Ca6SeTe4S (space group C2/m, no. 12) by hybrid DFT (HSE06) => formation energy from the elements -1.94 eV/atom
Ca2Y2Au3 (space group R-3m, no. 166) by DFT (LDA) => formation energy from the elements -0.69 eV/atom
ordered Mg0.5Zn0.5InSiN3 (space group P1, no. 1) by DFT (LDA) => formation energy from the elements -1.08 eV/atom
ordered RhAsTe0.5Se0.5 (space group P2_1, no. 4) by hybrid DFT (HSE06) => formation energy from the elements -0.74 eV/atom
ordered MgGeSeS0.5Te1.5 (space group Cm, no. 8) by DFT (r2SCAN) => formation energy from the elements -0.44 eV/atom
CaTlTeI (space group R3m, no. 160) by hybrid DFT (HSE06) (remark: doubtful: it includes the strain energy of another functional's geometry) => formation energy from the elements -1.29 eV/atom
ordered PbSnTe0.5S1.5 (space group P4/mmm, no. 123) by DFT (PBEsol) => formation energy from the elements -0.37 eV/atom
MoPt2-type WPt2 by hybrid DFT (HSE06) (remark: doubtful: it includes the strain energy of another functional's geometry) => formation energy from the elements -0.40 eV/atom
Cu2ZnGeTe2Se2 (space group Fmm2, no. 42) by PET-MAD-S 1.6 (machine-learned potential) => formation energy from the elements -0.32 eV/atom
Ni2Cu7 (space group P-31m) by PET-OMat-S (machine-learned potential) => formation energy from the elements 0.00 eV/atom
AgAu2Ge (space group Cmcm, no. 63) by DFT (PBEsol) => formation energy from the elements 0.03 eV/atom
Hf4NO (space group P2_1/c, no. 14) by SevenNet-0 (machine-learned potential) => formation energy from the elements -1.45 eV/atom
BaAu2Si (space group I4_1/amd, no. 141) by DFT (LDA) (remark: doubtful: it includes the strain energy of another functional's geometry) => formation energy from the elements -0.47 eV/atom
Sc2PBi (space group R3m, no. 160) by DFT (LDA) (remark: doubtful: it includes the strain energy of another functional's geometry) => formation energy from the elements -1.08 eV/atom
Ni6CuAgSnPb11 (space group Pm) by SOGGA (remark: doubtful: it includes the strain energy of another functional's geometry) => formation energy from the elements 0.10 eV/atom
ordered SrSe0.75Te0.25 (space group I4/mmm, no. 139) by PET-OMAD-S (machine-learned potential) => formation energy from the elements -1.97 eV/atom
LaPtAuGa2 (space group P4/nmm, no. 129) by DFT (PBEsol) => formation energy from the elements -0.87 eV/atom
6H-PbI2 (space group P3m1) by MACE-MPA-0+D3(BJ) (machine-learned potential) => formation energy from the elements -0.96 eV/atom [expt.: PbI2 (P-3m1): formation enthalpy = -175.5 kJ/mol (standard enthalpy quoted from a thermochemical table)]
NbWS2Te2 (space group Cm, no. 8), freestanding sheet, 1 layer by HSE06+D3(BJ) (remark: doubtful: it includes the strain energy of another functional's geometry) => formation energy from the elements -0.53 eV/atom
KAg3ZrSe4 (space group P-43m) by DFT (PBEsol) => formation energy from the elements -0.70 eV/atom
V3C2 (space group Cmcm, no. 63) by DFT (r2SCAN) => formation energy from the elements -0.64 eV/atom
LaTa2Fe3 (space group P4/mmm, no. 123) by DFT (r2SCAN) (remark: doubtful: a missing or small moment may come from starting with too little spin, or none) => formation energy from the elements 0.23 eV/atom
Cu3AgCd2Ge2S2Te6 (space group P1, no. 1) by DFT (r2SCAN) => formation energy from the elements -0.27 eV/atom
SrPdAgSi2 (space group I-4m2, no. 119) by hybrid DFT (HSE06) (remark: doubtful: it includes the strain energy of another functional's geometry) => formation energy from the elements -0.51 eV/atom